DFT-HSE06 predicts that rhombohedral Pb3Ge5 (R3m, No. 160) has a calculated bandgap energy of 0.0 eV. MACE-MPA-0 (machine-learned potential) predicts that PtPd4Ag3Au (Imm2) (+1.12% shear strain between [001] and [100]) has an E_strain of 0.420 meV per atom and a shear stress τ of 0.728 GPa. DFT-PBEsol gives C40 chromium disilicide (P6222, No. 180) (uniaxially strained by -1% along [0001]) a mean atomic volume of 12 Å^3/atom. In experiments on unstrained CrSi2 (P6422), the volume is 12.02 Å³/atom (diffraction). HSE06+D3(BJ) predicts that monoclinic C16H6S6 (C2/c, No. 15) has a calculated min. direct gap of 2.426 eV and a directional harmonic mean hole mass ⟨1/mh*⟩⁻¹ of 1.292 m_0. HSE06@PBE predicts that rhombohedral Tl3AsS3 (R3m, No. 160) (ε_biax = +1.6% in the (0001) plane, all other strains zero) has a calculated bandgap energy of 1.4 eV. mBJ gives rhombohedral aluminum carbide (shear strain of +1.2% between the [1-100] and [11-20] directions) a directional harmonic mean hole mass ⟨1/mh*⟩⁻¹ of 0.798 m_0. DFT-PBEsol gives tetragonal BaAg2As2 (I4/mmm, No. 139) a mean atomic volume of 23 Å^3/atom. When it is measured, the volume is 23.02 Å³/atom (295 K, diffraction). DFT-PBEsol predicts that tetragonal Sr5La (P4/mmm, No. 123) (remark: without LO-TO splitting) has an ω_max(Γ) of 109 cm⁻¹. SOGGA predicts that rhombohedral RhNi3Cu3Al (R3m, No. 160) (remark: doubtful: it includes the strain energy of another functional's geometry) has a heat of formation of -0.1 eV atom⁻¹. vdW-DF-cx gives orthorhombic Sr4AgCu3 (Pmm2, No. 25) an electronic DOS in a window of about ±0.2 eV centered on the Fermi energy of 0.541 states/eV per atom. r²SCANh predicts that monoclinic C16H12Se2 (P21, No. 4) has a calculated min. direct gap of 3.215 eV. DFT-PBEsol predicts that KHBr2 (I4/mcm) (+1.5% shear strain between [001] and [100]) has an E_strain of 0.102 meV per atom and a shear stress τ of 0.082 GPa. r²SCAN+rVV10 predicts that monoclinic C8H32B6CrO2 (P21/c, No. 14) (at p = 1.5 GPa) (remark: not the ground state; doubtful: the cells may be in different spin or electronic states, so their differences needn't come from the stated change) has an a-axis lattice constant of 8.760 angstrom, a b of 8.261 angstrom, a unit cell dimension c of 12.10 angstrom, a calculated density of 1.260 g/cc, a smallest first-neighbour distance of chromium of 1.940 angstrom and a change in cell volume of -5.269 %. As measured, C8H32B6CrO2 (P21/c) has a = 9.224, b = 8.725 Å (single crystal, 193 K, single-crystal X-ray diffraction, on the paper's own axes). r²SCAN+rVV10 predicts that monoclinic silica (SiO2) (C2/m, No. 12) has a heat of formation of -3.0 eV atom⁻¹. Experimentally, SiO2 (α-quartz) has a formation enthalpy of -3.146 eV/atom (298 K, assessed for consistency with phase equilibria). DFT-HSE06 predicts that cubic Cu3IrZn8 (Pm-3m, No. 221) has a lowest q = 0 optical phonon frequency ν_opt (minus sign if imaginary) of 56.43 cm⁻¹. DFT-r2SCAN predicts that tetragonal ZrWCoSi2 (I-4m2, No. 119) has a magnetic moment of 0.4 μB per atom.